| compound | symmetry | case | functional | remark | result | experiment |
|---|---|---|---|---|---|---|
| cubic Co3CdN | Pm-3m | - | GGA-PBE | - | volume 11 Å³ per atom | volume = 11.34 Å³/atom (diffraction) |
| rhombohedral Ga4C | R-3m | +1% biaxial strain in the (0001) plane | GGA-PBE | - | density of states within about 0.4 eV of the Fermi level 0.313 states/eV per atom; energy relative to the unstrained cell 0.955 meV/atom; mean in-plane stress, positive in tension 0.887 GPa | - |
| tetragonal PbTiO3 | P4mm | +1.6% biaxial strain in the (110) plane | mBJ | doubtful | electron effective mass 1.12 electron masses | - |
| rhombohedral FeCoSi4 | R-3m | -2.4% biaxial strain in the (0001) plane | GGA-PBEsol | - | volume 12 Å³ per atom | - |
| Fe5Ni3 | C222 | +1% biaxial strain in the (001) plane | GGA-PBEsol | - | longest distance from Ni to its first shell of neighbours 2.522 Å; strain normal to the (001) plane -0.707 % | - |
| rhombohedral Ga3AlO6 | R32 | R32 order with 38% unlike pairs | GGA-PBE | doubtful: it includes the strain energy of another functional's geometry | energy relative to the R3 order 1.719 meV/atom | - |
| orthorhombic SrNiOS | Pmmm | - | r²SCAN | doubtful | spin polarisation near the Fermi level -38.20 %; largest spin moment on one atom 1.049 μB | - |
| tetragonal Mg14CuFeO16 | P4/mmm | - | PET-OMat-S (machine-learned potential) | - | volume 10 Å³ per atom | - |
| Co4Pd3Ni | Amm2 | -1% biaxial strain in the (001) plane | GGA-PBEsol | - | density of states within about 0.2 eV of the Fermi level 1.002 states/eV per atom; spin polarisation near the Fermi level -70.65 %; largest spin moment on one atom 1.813 μB; energy relative to the unstrained cell 2.962 meV/atom; mean in-plane stress, positive in tension -3.804 GPa | - |
| rutile-type iron(II) fluoride | - | - | GGA-PBE | - | bulk modulus 96 GPa | bulk modulus = 99.6 GPa (rutile, isothermal, converted from adiabatic, ultrasonic) |
| WGeSi | I4mm | - | GGA-PBE | - | formation energy -0.1 eV per atom | - |
| In5P3Sb2 | Cm | +2.4% biaxial strain in the (001) plane | GGA-PBEsol | - | lattice constant a 14.68 Å; lattice constant b 4.442 Å; lattice constant c 10.60 Å; density 5.126 g/cm³; mean distance to the nearest neighbour 2.621 Å; shortest distance from P to its first shell of neighbours 2.550 Å | - |
| orthorhombic distrontium cuprate | Immm | - | GGA-PBEsol | - | density 5.559 g/cm³; mean distance to the nearest neighbour 2.123 Å; lattice constant a 3.495 Å; lattice constant b 3.914 Å; lattice constant c 12.52 Å; mean distance from the Sr site to its 7 nearest neighbours 2.580 Å | a = 12.72, b = 3.904, c = 3.496 Å (orthorhombic chain cuprate, powder X-ray diffraction, on the paper's own axes) |
| cubic Ge5SiN8 | F-43m | +4.5% uniaxial strain along [111] | GGA-PBEsol | doubtful | hole mass (harmonic mean over directions) 1.099 m_e | - |
| tetragonal GeSiS4 | I-4 | +3.6% uniaxial strain along [110] | GW (G₀W₀@PBE) | - | computed band gap 3.9 eV | - |
| tetragonal Ga4AlAs5 | I-4m2 | - | GGA-PBE | - | volume 24 Å³ per atom | - |
| wurtzite AlN | P63mc | -1.6% biaxial strain in the (10-10) plane | HSEsol | - | computed smallest direct gap 5.447 eV | unstrained AlN (wurtzite, P63mc): band gap = 6.02 eV (298 K) |
| tetragonal potassium niobate | P4mm | +2% uniaxial strain along [100], other dimensions held | HSE06@PBE | - | computed band gap 3.4 eV | - |
| TaVSe5 | Pm | - | GGA-PBEsol | doubtful: it includes the strain energy of another functional's geometry | formation energy -0.3 eV per atom | - |
| hexagonal bismuth arsenide | P63/mmc | - | WC | doubtful: it includes the strain energy of another functional's geometry | energy relative to the R3m structure 102.2 meV/atom | - |
| trigonal ScTaInC | P3m1 | P3m1 order with 33% unlike pairs | GGA-PBE | doubtful: it includes the strain energy of another functional's geometry | formation energy -0.6 eV per atom | - |
| orthorhombic In2GaSb3 | Imm2 | - | GGA-PBEsol | - | formation energy -0.1 eV per atom | - |
| tetragonal Hf2Zr3O10 | I4/mmm | +3.6% biaxial strain in the (001) plane | GGA-PBEsol | - | lattice constant a 3.698 Å; lattice constant c 24.94 Å; density 7.700 g/cm³; mean distance to the nearest neighbour 2.227 Å; shortest distance from Zr to its first shell of neighbours 2.233 Å; longest distance from Zr to its first shell of neighbours 2.235 Å | - |
| tetragonal SnSi3Ge4 | P-4m2 | -1.6% uniaxial strain along [001] | GGA-PBE | without LO-TO splitting | highest zone-center phonon 381 cm⁻¹ | - |
| orthorhombic Ru3Pt | Pmm2 | - | GGA-PBEsol | - | density 15.06 g/cm³; mean distance to the nearest neighbour 2.651 Å; lattice constant a 2.719 Å; lattice constant b 4.301 Å; lattice constant c 4.698 Å; mean distance from the Pt site to its 12 nearest neighbours 2.693 Å | - |
| Ba3TaTi2O9 | P4/mmm | - | SevenNet-l3i5 (machine-learned potential) | without LO-TO splitting | highest zone-center phonon 587 cm⁻¹ | - |
| tetragonal Ba2SnPbO6 | P4/mmm | at 2.5 GPa | LDA | - | volume 14 Å³ per atom | - |
| trigonal Sc3InAl2N6 | P3m1 | - | PET-OMAD-S (machine-learned potential) | - | formation energy -1.4 eV per atom | - |
| rhombohedral In3GaAs4 | R3m | -0.8% biaxial strain in the (0001) plane | GGA-PBEsol | without LO-TO splitting | highest zone-center phonon 248 cm⁻¹ | - |
| tetragonal cesium lead iodide | I4/mcm | +2.4% uniaxial strain along [100] | SevenNet-l3i5 (machine-learned potential) | - | volume 51 Å³ per atom | unstrained CsPbI3 (Pnma): volume = 44.39 Å³/atom (293 K, diffraction) |
| orthorhombic Ta3Ti5Si8 | Pmm2 | - | GGA-PBE | - | volume 15 Å³ per atom | - |
| trigonal Ge2Sc2Te5 | P-3m1 | - | HSEsol | - | computed smallest direct gap 1.042 eV | - |